Simulation summary

Task: estimate the PET-OMat-S (machine-learned potential) result for trigonal Al3Ga3Sb5P (P3m1).
Answer: bulk elastic modulus 49 GPa

Task: estimate the PBE result for tetragonal HfAl2BaO6 (P4/mmm).
Answer: unit cell dimension a 3.780 Å, cell length c 7.538 Å, ρ 7.181 g/cc and avg. NN distance rNN 2.016 Å

Task: estimate the HSE06 result for Na6SnWO8 (P2).
Answer: calculated bandgap 4.2 eV

Q: What does PBE give for orthorhombic TiTaO4 (Cmmm) ((100) biaxial strain, ε = -0.75%)?
A: The net magnetization is 0.1 μ_B/atom.

In experiments on ZrC (Fm-3m), the shear modulus is 172 GPa (single crystal, 298 K, carbon-deficient, C/Zr 0.89-0.94), the Young's modulus is 406.7 GPa (cubic, ceramic, ASTM E1876 dynamic Young's modulus measurement), the C11 is 470 GPa (rock salt (B1)), the C12 is 98.7 GPa (cubic, single crystal, 298 K), the C44 is 159.3 GPa (cubic, single crystal, 298 K) and the Poisson's ratio is 0.2.
Q: What does MACE-MPA-0 (machine-learned potential) give for rock-salt ZrC (Fm-3m)?
A: The Hill shear modulus is 187.9 GPa, the VRH-averaged elastic modulus E is 459.8 GPa, the single-crystal elastic constant C11 is 528.4 GPa, the single-crystal elastic constant C12 is 151.7 GPa, the single-crystal elastic constant C44 is 187.6 GPa and the Poisson's ratio (Voigt–Reuss–Hill average) is 0.224.

Q: What does PBEsol give for orthorhombic TiSi2O6 (C222) (P = 3 GPa) (remark: doubtful)?
A: The me* is 2.72 mₑ.

Q: What does SevenNet-0 (machine-learned potential) give for orthorhombic CoIrSi2 (Pmn21) (remark: without LO-TO splitting)?
A: The top zone-centre optical mode is 383 1/cm.

Q: What does PET-OMAD-S+D3(BJ) (machine-learned potential) give for rhombohedral VTaLiNaO6 (R3) ((11-20) biaxial strain, ε = +2.4%)?
A: The mean atomic volume is 11 Å3/atom.

As measured, unstrained ZnF2 (P42/mnm) has a band gap of 7.0 eV.
Q: What does HSE06@PBE give for rutile zinc fluoride (P42/mnm) (ε_[001] = -1.5%, uniaxial)?
A: The calculated minimum direct band gap is 6.039 eV.

Q: What does LDA give for rhombohedral Pt2KS3 (R-3m)?
A: The calculated bandgap is 1.1 eV.

Task: estimate the r2SCAN result for cubic Hf3GeO8 (P-43m) (remark: without LO-TO splitting).
Answer: top zone-centre optical mode 761 1/cm

Q: What does HSE06@PBE give for trigonal Ga7InSe7S (P3m1) (under +1.5% shear between [1-100] and [0001])?
A: The calculated minimum direct band gap is 1.609 eV.

Task: estimate the HSE06@PBE result for monoclinic Sn3Si2GeO12 (P2) (P = 2.5 GPa).
Answer: calculated bandgap 3.7 eV

Q: What does PBEsol give for cubic cesium hexafluoroaluminate (ε_[110] = -1%, uniaxial)?
A: The calculated bandgap is 6.5 eV.

Q: What does PBEsol give for monoclinic SnPdAg2 (Pm)?
A: The unit cell dimension a is 5.124 Å, the length of lattice vector b is 4.644 Å, the cell length c is 5.781 Å, the ρ is 10.64 g/cc, the avg. NN distance rNN is 2.834 Å and the β (conventional cell) is 90.55 °.

Q: What does rev-vdW-DF2 give for SnReSe4 (P-6m2) (-0.8% biaxial strain in the (0001) plane)?
A: The strain perpendicular to the (0001) plane is 0.645 %.

Task: estimate the PBEsol result for tetragonal PdAuMg6 (P4/mmm).
Answer: formation energy from the elements -0.3 eV/atom

Task: estimate the HSE06@PBE result for rhombohedral Nb2LiNaO6 (R3).
Answer: calculated minimum direct band gap 5.985 eV

Task: estimate the r2SCAN result for PdNi7Si8 (Cm) (-3% biaxial strain in the (001) plane).
Answer: DOS within ~0.4 eV of EF 0.296 states/eV per atom, energy difference ΔE with respect to the unstrained lattice 22.07 meV per atom and average in-plane stress (tensile positive) -9.600 GPa

Task: estimate the LDA result for SnGeS2 (Pm).
Answer: formation energy from the elements -0.4 eV/atom

Task: estimate the PBE0@PBE result for trigonal Pb2SbBr (P3m1) ((0001) biaxial strain, ε = -0.75%).
Answer: calculated minimum direct band gap 1.357 eV

Q: What does HSE06@PBE give for a two-dimensional crystal of SnBa3O4 (uniaxial strain of +2% parallel to the shortest primitive vector)?
A: The calculated bandgap is 1.3 eV.

Q: What does PBE give for a two-dimensional crystal of GaInSe2 (remark: doubtful)?
A: The conduction band minimum below the vacuum level is 4.4 eV.

Task: estimate the r²SCAN+D3(BJ) result for orthorhombic BiAuCl4 (Cmmm) (remark: doubtful).
Answer: mh* (harmonic average over directions) 1.344 mₑ

Task: estimate the r2SCAN result for trigonal Pb2TlIr2 (P-3m1) (ε_[0001] = -1.2%, uniaxial).
Answer: total density of states (TDOS) at EF 0.316 states/eV per atom

Task: estimate the r2SCAN result for Nb2CPb (P63/mmc).
Answer: DOS within ~0.2 eV of EF 0.429 states/eV per atom

Measurements on MnSnO3 (R-3) find a volume of 12.02 Å³/atom (diffraction).
Q: What does SevenNet-l3i5 (machine-learned potential) give for LiNbO3-type manganese metastannate?
A: The mean atomic volume is 12 Å3/atom.

Task: estimate the TPSS result for cubic Ni3CdO4 (Pm-3m).
Answer: DOS within ~0.2 eV of EF 0.175 states/eV per atom, spin polarisation near the Fermi level -72.53 % and highest spin magnetic moment among all atomic sites 1.634 Bohr magnetons

Q: What does PBEsol give for orthorhombic Cr2OSeI2 (Pmm2)?
A: The DOS within ~0.2 eV of EF is 0.356 states/eV per atom, the spin polarisation near the Fermi level is 99.08 % and the highest spin magnetic moment among all atomic sites is 3.505 Bohr magnetons.

Task: estimate the r2SCAN result for tetragonal Sn6PrLu (P4/mmm) ((001) biaxial strain, ε = +0.8%).
Answer: DOS within ~0.2 eV of EF 0.701 states/eV per atom, spin polarisation near the Fermi level 36.81 % and highest spin magnetic moment among all atomic sites 2.190 Bohr magnetons

Task: estimate the PBE result for α-cesium chromium trichloride (without spin polarization) (remark: doubtful).
Answer: energy referenced to the state obtained from a ferromagnetic (FM) initial guess 1358 meV per Cr atom

Task: estimate the AM05 result for trigonal MoNbN2 (P3m1).
Answer: calculated bandgap 0.0 eV